Calculated properties

fcc Ir (Fm-3m) / PBE / density of states N(E) averaged over approximately E_F ± 0.2 eV 0.890 states/eV per atom / Fermi-surface average of v_F 8.089 10⁵ m/s / polycrystalline shear modulus in the Voigt-Reuss-Hill approximation 212.8 GPa / aggregate Young's modulus Y (VRH) 530.5 GPa / c11 560.1 GPa / c12 242.6 GPa [measured: shear modulus = 210 GPa (fcc, 293 K), Young's modulus = 510 GPa (298 K, annealed), C11 = 580 GPa (single crystal, 300 K), C12 = 242 GPa (single crystal, 300 K)]
orthorhombic PdFe2 (Immm, orthorhombic) / r2SCAN / density of states N(E) averaged over approximately E_F ± 0.2 eV 0.716 states/eV per atom / Fermi-surface average of v_F 4.087 10⁵ m/s / DOS spin polarization near E_F -66.94 % / maximum local spin moment 2.994 μB
hexagonal CuCd4As3 (P-6m2, hexagonal), at 1 GPa / LDA / density of states N(E) averaged over approximately E_F ± 0.2 eV 0.337 states/eV per atom
NiAs-type MoN (P63/mmc) / LDA / density of states N(E) averaged over approximately E_F ± 0.2 eV 0.465 states/eV per atom / Fermi-surface average of v_F 6.969 10⁵ m/s
hexagonal MoReTe4 (P-6m2, hexagonal) / r2SCAN+rVV10 / density of states N(E) averaged over approximately E_F ± 0.2 eV 0.320 states/eV per atom / DOS spin polarization near E_F 77.65 % / maximum local spin moment 1.013 μB
hexagonal BiVAs2Cl2 (P-6m2, hexagonal) / PBEsol / density of states N(E) averaged over approximately E_F ± 0.2 eV 0.797 states/eV per atom / DOS spin polarization near E_F 58.27 % / maximum local spin moment 0.817 μB
LaPd2Ge2 (I4/mmm), at 4 GPa / LDA / density of states N(E) averaged over approximately E_F ± 0.2 eV 0.565 states/eV per atom
monoclinic WReTe4 (Cm, monoclinic) / LDA / density of states N(E) averaged over approximately E_F ± 0.2 eV 0.370 states/eV per atom
cubic Ag2CuBi (Fm-3m, cubic), at 8 GPa / PBE+D3(BJ) / density of states N(E) averaged over approximately E_F ± 0.2 eV 0.339 states/eV per atom / Fermi-surface average of v_F 7.767 10⁵ m/s
orthorhombic LiAlNb2O6 (Pmm2, orthorhombic), at 8 GPa / rSCAN / density of states N(E) averaged over approximately E_F ± 0.2 eV 0.321 states/eV per atom
hexagonal VNbC2 (P-6m2, hexagonal), (0001) biaxial strain, ε_∥ = -4.5%, ε_⊥ = 0 / AM05 / density of states N(E) averaged over approximately E_F ± 0.2 eV 0.874 states/eV per atom / Fermi-surface average of v_F 2.891 10⁵ m/s / maximum local spin moment 0.000 μB
orthorhombic CoNi3B2 (Fmm2, orthorhombic), biaxially strained by +0.75% in the (001) plane / LDA / density of states N(E) averaged over approximately E_F ± 0.2 eV 0.760 states/eV per atom / DOS spin polarization near E_F -14.40 % / maximum local spin moment 0.528 μB
orthorhombic ordered Hf0.5Ti1.5N (Amm2, orthorhombic), biaxially strained by +0.5% in the (010) plane / PBE / density of states N(E) averaged over approximately E_F ± 0.2 eV 0.476 states/eV per atom
Ge3C (P-3m1) / LDA (remark: doubtful) / density of states N(E) averaged over approximately E_F ± 0.2 eV 0.097 states/eV per atom
monoclinic ordered Hf0.25Zr0.75Si (Pm, monoclinic) / revPBE / density of states N(E) averaged over approximately E_F ± 0.2 eV 0.255 states/eV per atom
Zr2TiNbC2Si2 (Pmm2), +1.6% biaxial strain in the (010) plane / PBEsol / density of states N(E) averaged over approximately E_F ± 0.2 eV 0.561 states/eV per atom / elastic strain energy 7.230 meV/atom / average in-plane stress (tensile positive) 4.701 GPa